Computed values

When Ti4AgAl5 (P4/mmm) (+2.4% uniaxial strain along [001], other dimensions held) is calculated with PBEsol, the calculated band gap is 0.00 eV. We ran r²SCAN on ZrTiO4 (Pmmm) (+2.4% uniaxial strain along [010], other dimensions held) and found that its calculated band gap is 2.25 eV. In the lab, unstrained ZrTiO4 (alloy, Pbcn) shows a band gap of 3.65 eV (diffuse reflectance at room temperature). When BaTi2O5 (Pnma) (+1.5% biaxial strain in the (100) plane) is calculated with GW (G₀W₀@r2SCAN), the calculated band gap is 4.78 eV. Experimentally, unstrained BaTi2O5 (C2) has a band gap of 3.4 eV (single crystal, optical absorption edge). We ran HSE06 on YBiO2Te (P21/m) (on the lattice of LaBiO2Te) and found that its calculated band gap is 1.95 eV. When ZrPt2Ni (I4/mmm) is calculated with rev-vdW-DF2, the calculated band gap is 0.00 eV. When V11Co (Immm) (+2.4% uniaxial strain along [001], other dimensions held) is calculated with HSE06, the calculated band gap is 0.00 eV. When CaFeSi2 (Cmcm) is calculated with PBEsol+DMFT, the calculated band gap is 0.00 eV. We ran r2SCAN+SOC on RbUO3Cl (P21/m) (+2% uniaxial strain along [100]) and found that its calculated band gap is 1.66 eV. When Nb2MoReTe8 (P3m1) is calculated with HSE06, the calculated band gap is 0.00 eV. When AuHgGa2 (Cmcm) is calculated with HSE06, the calculated band gap is 0.00 eV. When MgBi2O6 (P-421m) is calculated with HSE12, the calculated band gap is 0.25 eV. In experiments on MgBi2O6 (phase not stated), the band gap is 1.8 eV (approximate, n-type conductor). We ran HSE06 on KNi2Se2 (I4/mmm) (on the lattice of KNi2S2) (remark: doubtful: it relaxed to a cell whose proportions differ from the given one's by over 8%) and found that its calculated band gap is 0.00 eV. When unstrained KNi2Se2 (I4/mmm) is measured, the band gap is 0 eV (a metal, no gap). When TlPrS2 (R-3m) (on the lattice of KPrS2) is calculated with PBEsol+SOC, the calculated band gap is 0.00 eV. When Ca3CoO (Pm-3m) (spins parallel) is calculated with HISS, the calculated band gap is 0.00 eV. We ran BEEF-vdW on Co3Pt (P-6m2) and found that its calculated band gap is 0.00 eV. When Al4CO4 (Cmc21) (+2% biaxial strain in the (001) plane) is calculated with GW (G₀W₀@PBEsol), the calculated band gap is 5.66 eV. When Hf3RuRh2 (P4/mmm) (at 12 GPa) is calculated with r²SCAN, the calculated band gap is 0.00 eV. We ran HSE06 on MgZrPd (P-62m) and found that its calculated band gap is 0.00 eV. We ran r²SCAN on Cs3NbO4 (I-42m) and found that its calculated band gap is 3.68 eV. When cubic double perovskite Sr2NiWO6 is calculated with MS2, the calculated band gap is 2.36 eV. In experiments on Sr2NiWO6 (I4/m), the band gap is 3.17 eV (powder, diffuse reflectance). When Cu2Cr3TaS8 (R-3m) is calculated with HSE06 (remark: not the ground state; doubtful), the calculated band gap is 0.30 eV. We ran r²SCAN on CoIr3 (Pm-3m) (+1.2% biaxial strain in the (001) plane) and found that its calculated band gap is 0.00 eV. We ran HSE06 on K2MgCl2I2 (I4/mmm) and found that its calculated band gap is 4.71 eV. When RbLiH2Br2Cl2 (C2) (+2.4% uniaxial strain along [010], other dimensions held) is calculated with HSE06, the calculated band gap is 5.65 eV. When Mo4SSe3Te4 (Cm) (at 6 GPa) is calculated with PBE0@PBE, the calculated band gap is 1.30 eV. When CuInW2Se8 (C2/c) is calculated with HSE06, the calculated band gap is 0.00 eV. When Cu4AlGa (Pmmm) is calculated with r²SCAN, the calculated band gap is 0.00 eV. We ran HSE06 on Cd2Pb3S3Se2 (R-3m) and found that its calculated band gap is 1.30 eV. When MgPdGa (P21/c) is calculated with PBEsol, the calculated band gap is 0.00 eV. When Cu2ZnSnS4 (Fmm2) is calculated with GW (G₀W₀@r2SCAN), the calculated band gap is 0.55 eV. When FeIr3 (Pm-3m) (+2.25% biaxial strain in the (111) plane, other dimensions held) is calculated with PBEsol+DMFT, the calculated band gap is 0.00 eV. When Sr2HgAsSb (Cmc21) (+1% biaxial strain in the (001) plane, other dimensions held) is calculated with HSE06, the calculated band gap is 0.42 eV.